First-principles data

r2SCAN+rVV10 gives WHg$_7$As$_8$P$_8$ (P1, no. 1) a total magnetic moment per atom of 0.00 μ_B/atom.
HSE predicts that Cd4MnTe4Se (I-4) has a calculated min. direct gap of 1.85 eV.
r²SCAN gives La$_2$IrO$_6$ (P2$_1$2$_1$2$_1$, no. 19) a total magnetic moment per atom of 0.00 μ_B/atom.
r²SCAN gives TaV$_2$C (P6$_3$/mmc, no. 194) a total magnetic moment per atom of 0.00 μ_B/atom.
G0W0 with spin-orbit coupling gives Cd2AuGaSe2S2 (Cm) a calculated VBM–CBM gap of 0.57 eV.
GGA-PBEsol predicts that Cr3Si-type Mo$_3$Sn has a shear modulus G of 110 GPa and an elastic modulus of 287 GPa.
DD-r2SCANH with spin-orbit coupling predicts that Mg$_3$Se$_2$S (Cc, no. 9) has a DD-r2SCANH minimum direct gap minus fundamental gap of 0.00 eV.
HSE predicts that Ho$_4$Zr$_3$O$_{12}$ (P$\bar{1}$, no. 2) (remark: 4f levels left out) has a calculated VBM–CBM gap of 5.85 eV.
r2SCAN+rVV10 predicts that the (10-11) surface of Co2SbO6 (P-31m) has a vacuum work function of 6.70 eV.
r²SCAN predicts that ZrTiAl (P6$_3$/mmc, no. 194) has a V/N of 18.5 Å³ per atom.
r²SCAN gives the (301) surface of AgAu8 (I4/mmm) a vacuum work function of 5.14 eV.
r2SCANh predicts that Sc$_{18}$WMo$_2$O$_{36}$ (P$\bar{3}$, no. 147) has a calculated SOC-corrected band gap of 3.66 eV, a mass density of 4.56 g/cm³ and an energy above the lowest-energy combination of other phases of 8 meV/atom.
r2SCAN+rVV10 predicts that a (102) slab of KGaSb$_4$ (Pnma, no. 62) (remark: perhaps lowered by a distortion) has a surface energy γ of 0.57 J m-2.
r2SCAN+rVV10 predicts that CuCd$_2$GaTe$_4$ (I$\bar{4}$, no. 82) has a mass density of 5.90 g/cm³, an energy above the lowest-energy combination of other phases of 12 meV/atom and a cohesion energy of 2.87 eV per atom.
the study of a defect in HSE06 (with r2SCAN's lattice and size correction) predicts that substitutional vanadium on the Ti site in Ti$_3$Sn$_2$O$_{10}$ (Cmm2, no. 35) has an E$_C$ − E$_D$ (HSE06) of 2.20 eV, an acceptor transition level of the defect above the valence band maximum (HSE06) of 2.29 eV and a deepest defect level from the nearest band edge (HSE06) of 1.23 eV.
r2SCAN+rVV10 gives a (001) slab of NdFeRu (Imma, no. 74) a vacuum work function of 3.21 eV.
r²SCAN predicts that a (021) slab of Hf$_3$TiSn$_4$O$_{12}$ (Pm, no. 6) has a surface energy γ of 0.70 J m-2.
vdW-DF-cx gives Bi$_2$InTe$_4$ (R$\bar{3}$m, no. 166) a weighted surface energy of the Wulff shape of 0.35 J m-2, a Wulff area ratio A$_{hkl}$/A$_{total}$ for the dominant form of 37 %, a flatness of the minimum-surface-energy crystal shape of 1.95, an elongation of the equilibrium crystal habit of 1, an ECS sphericity of 0.87 and a formation energy of a 5-nanometer particle of -0.122 eV per atom.
B3LYP gives TiSi15S32 (I-4) a mass density of 2.13 g/cm³ and an energy above the lowest-energy combination of other phases of 80 meV/atom.
PET-MAD, on structures that it relaxed and DFT didn't gives a (111) slab of cubic Laves phase CaNi$_2$ (remark: on (111), O next to Ca, H to Ni) a dissociative adsorption energy of H$_2$O with fragments on neighboring sites, relaxed and evaluated with a machine-learned potential of -2.34 eV.
r2SCAN+rVV10 predicts that Th3AsN3 (R3m) has a V/N of 19.4 Å³ per atom.
the study of a defect in DD-RSH-CAM (with r2SCAN's lattice and size correction) gives a Ca antisite on the Y site in CaY$_2$O$_4$ (Fd$\bar{3}$m, no. 227) a DD-RSH-CAM donor transition level below the conduction band minimum of 5.61 eV, a DD-RSH-CAM acceptor transition level of the defect relative to the valence band maximum of 2.11 eV and a deepest defect level from the nearest band edge (DD-RSH-CAM) of 2.11 eV.
r²SCAN gives a (20$\bar{2}$1) slab of CaAg$_2$Al$_3$ (P6/mmm, no. 191) a surface energy γ of 1.09 J m-2.
r²SCAN gives tetragonal strontium titanium trioxide (I4/mcm, no. 140) a shear modulus G of 113 GPa and an elastic modulus of 282 GPa. Experiment gives SrTiO3 (Pm-3m) a shear modulus of 116.8 GPa and a Young's modulus of 267 GPa.
r²SCAN predicts that rock-salt stannous telluride has a shear modulus G of 31 GPa and an elastic modulus of 75 GPa. In the lab, SnTe (Fm-3m) shows a shear modulus of 20.8 GPa (isotropic average of measured elastic constants) and a Young's modulus of 51.2 GPa (ultrasonic pulse echo).
r²SCAN predicts that Ag3AuTe2 (No. 214) has a total magnetic moment per atom of 0.00 μ_B/atom.
GGA-PBEsol predicts that V$_5$Se$_4$ (I4/m, no. 87) has a heat of formation of -0.71 eV per atom.
r2SCAN+rVV10 gives SbSiTe3 (No. 148) an E$_{exf}$ per unit area of 17.1 meV/Å^2.
r²SCAN predicts that Hf$_7$OsO$_{16}$ (Fm$\bar{3}$m, no. 225) has a total magnetic moment per atom of 0.00 μ_B/atom.
r²SCAN predicts that CoGa$_2$F$_9$ (C2/m, no. 12) has an elongation of the equilibrium crystal habit of 1.05, a flatness of the minimum-surface-energy crystal shape of 1.22, a weighted surface energy of the Wulff shape of 0.623 J m-2 and a formation energy of a 5-nanometer particle of -2.546 eV per atom.
r²SCAN predicts that LiSr$_2$Zn (Amm2, no. 38) has a mass density of 2.96 g/cm³, an energy above the lowest-energy combination of other phases of 26 meV/atom, a cohesion energy of 1.74 eV per atom and a density of states at the Fermi level of 0.77 per eV per atom.
derived from HSE06, and from the study of doping limits (r2SCAN, against HSE06's band edges) predicts that Ca$_2$Ti$_3$O$_8$ (C2/m, no. 12) has an energy difference between the n-type and p-type doping limits of 3.00 eV.